Calculated properties

At the DFT-r2SCAN level, orthorhombic Al$_4$CuNi$_3$ (Cmmm) shows a calculated electronic band gap of 0.00 eV.
According to DD-r2SCANH, tetragonal AlAuTe$_2$ (I$\bar{4}$2d) has a calculated electronic band gap of 1.20 eV.
According to r2SCAN-L, orthorhombic Au$_3$Cu$_5$ (Cmmm) has a calculated electronic band gap of 0.00 eV.
According to DFT-HSE06, Sc2ZrGaN (P4/mmm) has a calculated electronic band gap of 0.00 eV.
At the rMS-RPBEl level, Sc3GaO (Pm-3m) shows a calculated electronic band gap of 0.00 eV.
At the DFT-HSE06 level, tetragonal ordered AlAs$_{0.8}$Sb$_{0.2}$ (I$\bar{4}$) (+1.6% [001] uniaxial strain) shows a calculated electronic band gap of 1.93 eV.
According to DFT-r2SCAN, tetragonal GaLiTe$_2$ (I4/mcm) has a calculated electronic band gap of 0.34 eV. Measurements on GaLiTe2 (I-42d) find a band gap of 2.41 eV.
According to DFT-r2SCAN, rhombohedral ordered Sc$_{0.5}$Al$_{0.5}$N (R$\bar{3}$m) (P = 10 GPa) has a calculated electronic band gap of 1.07 eV.
At the B3PW91 level, rhombohedral BaMgTe$_2$ (R$\bar{3}$m) shows a calculated electronic band gap of 2.53 eV.
At the PBEsol+DMFT level, L10 AgPd (P4/mmm) (1 + 1 superlattice) shows a calculated electronic band gap of 0.00 eV.
At the DFT-r2SCAN level, hexagonal AlAsHNa (P6$_3$mc) (-2% [11$\bar{2}$0] uniaxial strain) shows a calculated electronic band gap of 2.29 eV.
At the HSEsol level, trigonal GaIn$_2$NSb$_2$ (P3m1) shows a calculated electronic band gap of 0.00 eV.
At the DFT-PBEsol level, trigonal Br$_6$HgLaTl (P312) (P = 1 GPa) shows a calculated electronic band gap of 1.77 eV.
According to DFT-PBEsol, monoclinic ordered MgS$_{0.5}$Se$_{0.25}$Te$_{0.25}$ (Cm) has a calculated electronic band gap of 1.88 eV.
At the DFT-HSE06 level, hexagonal ordered ScTe$_{0.5}$S$_{0.5}$ (P6$_3$/mmc) (under biaxial strain of -2.4% in the (0001) plane) shows a calculated electronic band gap of 0.00 eV.
According to HSE03, triclinic S$_2$Se$_2$TeTi (P$\bar{1}$) ((100) biaxial strain, ε$_∥$ = +3.6%, ε$_⊥$ = 0) has a calculated electronic band gap of 0.57 eV.